crystal; symmetry; case; theory; remark; result; experiment
VPd3; P63/mmc; (0001) surface, 6.6 Å slab; MVS; -; "near-Fermi-level density of states (DOS, window half-width ≈ 0.2 eV) 1.059 states/eV per atom; spin polarization P close to the Fermi level 67.52 %; maximum site-projected spin moment 2.084 μB"; -
BeZn2Se2Te; P3m1; (11-20) surface, 9.9 Å slab; HSE06; -; specific surface energy 0.4 J/m²; -
CrGaB2O6; R-3; neutral Ga vacancy (V_Ga), 40-atom host supercell, chemical potentials taken from the elemental phases; mBEEF; doubtful: it includes the strain energy of another functional's geometry; formation enthalpy 7.8 eV; -
TaNb5V2C4; Pm; neutral V vacancy (site 1 of 2), 24-atom cell; r²SCAN; -; near-Fermi-level density of states (DOS, window half-width ≈ 0.4 eV) 0.502 states/eV per atom; -
Cd2HgTe3; Imm2; (010) surface, 13.8 Å slab; MACE-MPA-0 (machine-learned potential); -; specific surface energy 0.2 J/m²; -
CsRbCuAuCl6; I-4m2; -; HSE06; -; "median optical transition energy 3.615 eV; mixing enthalpy with respect to I4/mmm Cs2CuAuCl6 and I4/mmm Rb2CuAuCl6 1.141 meV atom⁻¹"; -
theta-TaN; P-6m2; B substituting for N, 1 in 18; PBEsol; -; substitution energy E_sub 3.2 eV; -
ordered AlAs0.5Sb0.5; Cm; Bi at the Sb position (Bi_Sb) (site 1 of 3), 1 of 8 replaced; TM; -; near-Fermi-level density of states (DOS, window half-width ≈ 0.4 eV) 0.322 states/eV per atom; -
FePd2Cu; I4/mmm; (100) surface, 9.7 Å film; r²SCAN; -; net magnetization 1.0 μB per atom; -
CuInO3; R3m; (11-20) surface, 10.2 Å slab; OFR2; doubtful: the cells may differ in a second way, such as a distortion that only some of them made, so their differences needn't come from the stated change; IP 5.8 eV; -
La2ScIr4Ga3; C222; Ru at the Ir position (Ru_Ir) (site 3 of 3), 1 of 12 replaced; HSE06; -; near-Fermi-level density of states (DOS, window half-width ≈ 0.4 eV) 0.420 states/eV per atom; -
TiNiAl2; P3m1; -; PBEsol; without LO-TO splitting; highest-frequency Γ mode without LO–TO splitting 337 cm⁻¹; -
BiSb2Te4; R-3m; -; r²SCAN+D3(BJ); -; heat of formation -0.1 eV atom⁻¹; -
CuPS3; P42/mnm; Sb at the P position (Sb_P), 1 of 8 replaced; r²SCAN; -; "unit-cell edge length a 5.333 Å; c 15.11 Å; average distance from the dopant site to its 4 nearest neighbors 2.376 Å; relative change in mean atomic volume 1.913 %"; -
Ba2ZnAsSb; P21/m; -; HSE06; -; "calculated largest spacing between adjacent energy levels near the Fermi level 0.952 eV; calculated occupied-unoccupied gap 0.952 eV"; -
FeCoGa; I4mm; neutral Fe vacancy (V_Fe), 27-site supercell; PBEsol+DMFT; -; "largest long-lived d-shell local moment in the paramagnetic state 1.776 μB; largest instantaneous d-shell moment m_inst 2.305 μB"; -
potassium tetraiodoaurate (KAuI4); P21/c; (001) surface, 13.5 Å slab; HSE06; -; calculated band gap Eg 1.3 eV; -
CaLaAg4Si4; P4/mmm; -; HSE06; -; near-Fermi-level density of states (DOS, window half-width ≈ 0.4 eV) 0.225 states/eV per atom; -
In2GaTeSe2; Cm; two-dimensional crystal, layer count 2; HSE06+D3; -; calculated band gap Eg 1.7 eV; -
NbMo3Al2C2; P3m1; neutral Al-on-Mo antisite (site 3 of 3), 32-atom cell, from the pure elements; PET-OMAD-S (machine-learned potential); -; formation enthalpy 0.7 eV; -
Zr2NiGe2; C2/m; Pd substituting for Ni, 1 in 6; optPBE-vdW; doubtful: it includes the strain energy of another functional's geometry; substitution energy E_sub 0.1 eV; -
YCu2BiO2Se2; P4mm; La at the Y position (La_Y), 1 of 4 replaced; HSE06; -; "calculated largest spacing between adjacent energy levels near the Fermi level 1.333 eV; calculated occupied-unoccupied gap 1.333 eV"; -
ordered GaAs0.5Sb0.5; P21; neutral Sb vacancy (V_Sb), 32-site supercell; HSE06; -; near-Fermi-level density of states (DOS, window half-width ≈ 0.4 eV) 0.321 states/eV per atom; -
YAuCuSi2; I-4m2; -; PET-OMAD-S (machine-learned potential); -; B0 121 GPa; -
FeCoPtNi; I-4m2; -; PBEsol; -; net magnetization 1.4 μB per atom; Fe0.25Co0.25Ni0.25Pt0.25 (alloy, Fm-3m): saturation moment per atom 1.464 μB (magnetization isotherm at 50 K)
SrRhCoO6; P312; -; optB88-vdW; -; "near-Fermi-level density of states (DOS, window half-width ≈ 0.4 eV) 0.799 states/eV per atom; spin polarization P close to the Fermi level -7.13 %; maximum site-projected spin moment 0.689 μB"; -
ScSb3Se4Te2; -; Cd at the Sb position (Cd_Sb) (site 3 of 3) in a sheet, 1 of 6 replaced; LAK; doubtful; "net spin magnetic moment per cell 0.001 μB; maximum site-projected spin moment 0.000 μB"; -
Ga12Al6O2N13As3; Cm; near configuration; HSE06; -; near-Fermi-level density of states (DOS, window half-width ≈ 0.4 eV) 0.059 states/eV per atom; -
A15 Ta3Au; Pm-3n; Co at the Au position (Co_Au), 1 of 8 replaced; PBEsol; -; substitution energy E_sub -0.1 eV; -
Zr6ZnN; P-1; -; vdW-DF3-opt2; -; near-Fermi-level density of states (DOS, window half-width ≈ 0.4 eV) 0.871 states/eV per atom; -
SrMgPdGe2; I-4m2; -; PBEsol; -; near-Fermi-level density of states (DOS, window half-width ≈ 0.4 eV) 0.371 states/eV per atom; -
Sn2Ge2SeTe3; R3m; Au substituting for Ge (next to 3 Se and 3 Te), 1 in 8; HSE06; -; "calculated largest spacing between adjacent energy levels near the Fermi level 0.343 eV; calculated occupied-unoccupied gap 0.000 eV"; -